Simulation summary

cubic antiperovskite Ba$_3$NBi by DFT (r2SCAN) => frequency of the lowest Γ-point optical mode (negative values denote imaginary frequencies) -154.2 cm^-1
Fe3CoB4 (Pm) by r2SCAN+rVV10 => magnetization M 0.67 μB/atom
monoclinic SiP (C2/m) by hybrid DFT (HSE06) => theoretical direct band gap 1.609 eV [lab value: SiP (Cmc21): band gap 1.71 eV]
monoclinic ZrSi$_3$O$_8$ (P2/m) by PW91 => average volume per atom 9.2 Å3/atom
orthorhombic Al$_2$SeS (Pmn2$_1$), +0.8% axial strain in the [100] direction by DFT (PBE) => theoretical direct band gap 1.773 eV
Ta2MoSi6 (C222) by PET-OMAD-S (machine-learned potential) => compression modulus 184 GPa
WReO6 (P4/mbm) by DFT (PBEsol) => average volume per atom 13.5 Å3/atom
MoPt2Si3 (Pmc21), +1% uniaxial strain along [100] by DFT (r2SCAN) => lattice constant a 3.527 Å, cell parameter along the b axis 9.172 Å, cell length c 5.487 Å, volumetric mass density 10.67 g cm⁻³, average nearest-neighbour interatomic distance 2.438 Å, minimum distance from Si to its nearest neighbors 2.387 Å [lab value: MoPt2Si3 (Pmc21): a = 3.484, b = 9.151, c = 5.482 Å (293 K, diffraction, on the paper's own axes)]
Hg3S2Se (C2) by PBE+D3 (remark: without LO-TO splitting) => ω$_{max}$(Γ) 323 cm^-1
Nb2TiVO8 (Cm) by DFT-LDA => DOS near E$_F$ (about ±0.4 eV) 0.441 states/eV per atom, spin polarisation in the vicinity of the Fermi level 45.82 %, largest local spin magnetic moment μ$_{spin}$ 1.219 μ_B
W$_2$Mo$_2$S$_5$Se$_3$, free-standing 2D crystal by GFN1-xTB (tight binding) => average electron effective mass 0.54 m0
monoclinic CoCu$_2$Al (P2/m) by revTPSS (remark: doubtful: it includes the strain energy of another functional's geometry) => E$_{form}$ -0.13 eV atom⁻¹